DFT results

crystal, space group, system, functional, remark, result, observed
Li2NbO6Ta, P4/m, -, r2SCAN, -, harmonic average of the effective mass of holes over crystal directions 1.746 m₀, -
BaO6PbTi2, Amm2, -, SCAN, -, volume per atom 12.7 Å³ per atom, -
titanium orthosilicate, Cmmm, -, SevenNet-0 (machine-learned potential), without LO-TO splitting, highest-frequency Γ mode without LO–TO splitting 843 cm-1, -
carborundum, P63/mmc, -, PBE, -, density 3.929 g/cm³; mean nearest-neighbour distance 2.039 Å; unit cell dimension a 2.870 Å; c-axis length 4.753 Å; minimum nearest-neighbour distance for Si 2.039 Å, SiC (phase not stated): density 3.21 g/cm³ (platelets)
Ga5AlSb6, C222, -3% biaxial strain in the (001) plane, PBE, -, volume per atom 29.0 Å³ per atom, -
Ba3Sn2, P43212, -1% uniaxial strain along [001], LDA, -, volume per atom 36.6 Å³ per atom, -
Ba2ISb, P4/mmm, +1.6% biaxial strain in the (001) plane, LDA+SOC, -, mean magnitude of the group velocity on the Fermi surface 2.407 10⁵ m/s, -
B82 InNi2, -, -, PBE, -, volume per atom 14.2 Å³ per atom, volume 12.97 Å³/atom (diffraction)
Ti2VCu3, P3m1, at 15 GPa, PBEsol, -, volume per atom 12.2 Å³ per atom, -
Ir2MoRh, P3m1, on the lattice of MoRhCo2, PBEsol, -, mean nearest-neighbour distance 2.546 Å; mean bond length between the Ir site and its 12 nearest neighbours 2.617 Å, -
Ag2CoSn, P4/nmm, -, MS2, -, "near-Fermi-level density of states (DOS, window half-width ≈ 0.2 eV) 0.347 states/eV per atom", -
lithium zinc nitride, P-43m, -, r2SCAN0, -, calculated band gap 3.21 eV, LiZnN (F-43m): band gap 1.91 eV (at an unstated temperature)
dicalcium nitride hydride, P-3m1, -1% uniaxial strain along [0001], PBEsol, -, unit cell dimension a 3.466 Å; c-axis length 6.016 Å; density 2.526 g/cm³; mean nearest-neighbour distance 2.440 Å; shortest center-to-vertex distance in the Ca coordination polyhedron 2.369 Å; first-shell Ca bond distance (max.) 2.651 Å, -
FePb2TaO6, Fm-3m, -, WC, doubtful, calculated band gap 0.20 eV, -
Pt3SSe5, P3m1, -2% biaxial strain in the (0001) plane, PBE+D3(BJ), -, unit cell dimension a 3.666 Å; c-axis length 14.76 Å; density 9.779 g/cm³; mean nearest-neighbour distance 2.487 Å; shortest center-to-vertex distance in the Se coordination polyhedron 2.496 Å; first-shell Se bond distance (max.) 2.506 Å, -
FeMnV2, P4/mmm, -, LAK, doubtful, magnetic moment 0.23 μ_B/atom, -
PbSnF4, P21, -, PBE, -, enthalpy of formation -2.29 eV/atom, -
NbO8RuW2, Cmmm, -, PBEsol, -, enthalpy of formation -2.02 eV/atom, -
CaNiF5, C2/c, -, PBE+U, -, volume per atom 14.3 Å³ per atom, -
Hf3N8Sn3, Imm2, -, HSE06@PBE, -, calculated band gap 2.25 eV, -
Ge7Sn, Cm, -, r2SCAN, doubtful, "near-Fermi-level density of states (DOS, window half-width ≈ 0.2 eV) 0.011 states/eV per atom", -
wurtzite gallium(III) nitride, P63mc, -, Stillinger-Weber (force field), -, G_Hill 105.7 GPa; E_VRH 270.8 GPa; elastic stiffness constant C11 353.5 GPa; elastic stiffness constant C12 140.0 GPa; elastic stiffness constant C13 124.0 GPa; elastic stiffness constant C33 369.5 GPa, "shear modulus 123 GPa (isotropic average of measured elastic constants), Young's modulus 320 GPa, C11 377 GPa (hexagonal, single crystal), C12 145 GPa (single crystal, 300 K), C13 110 GPa (wurtzite, 298 K), C33 398 GPa (wurtzite, single crystal, bulk)"
FeO6RuTi2, R3, -2.25% uniaxial strain along [11-20], PET-MAD-S 1.6 (machine-learned potential), -, volume per atom 9.8 Å³ per atom, -
ThIrGa, P-62m, -, LAK, -, calculated band gap 0.00 eV, -
lanthanum orthotantalate, P2/c, +6.75% shear strain between [001] and [010], PET-OMat-S (machine-learned potential), -, E_strained − E_unstrained 12.66 meV/atom; shear stress σs 4.244 GPa, -
molybdenum(IV) sulfide, -, "ultrathin sheet, +1.5% biaxial strain in its plane", HSE06, -, calculated band gap 2.11 eV, -
In4Li5, P-3m1, +0.8% uniaxial strain along [11-20], r2SCAN, -, "near-Fermi-level density of states (DOS, window half-width ≈ 0.2 eV) 0.158 states/eV per atom; E_strained − E_unstrained 0.006 meV/atom; uniaxial stress (tension positive) 0.548 GPa", -
S2SnZn, P-6m2, at 1.5 GPa, rev-vdW-DF2, -, unit cell dimension a 3.808 Å; c-axis length 16.43 Å; density 3.997 g/cm³; mean nearest-neighbour distance 2.426 Å; shortest center-to-vertex distance in the Zn coordination polyhedron 2.226 Å; first-shell Zn bond distance (max.) 2.226 Å, -
Mg2SnGeN4, Pc, -, PET-OMat-S (machine-learned potential), -, volume per atom 13.2 Å³ per atom, -
germanium oxide, P43212, -, PBEsol, -, static dielectric constant ε0 5.7, "GeO2 (P42/mnm): static permittivity 14.5 (single crystal, in the basal plane, infrared reflectance)"
β-tin germanium, -, -, PET-OMat-S (machine-learned potential), -, volume per atom 19.3 Å³ per atom, "Ge (Fd-3m): volume 22.64 Å³/atom (298 K, diffraction)"
Zn2STe, R3m, +2.25% uniaxial strain along [0001], MACE-MPA-0 (machine-learned potential), -, frequency of the lowest Γ-point optical mode (negative values denote imaginary frequencies) 52.86 cm-1, -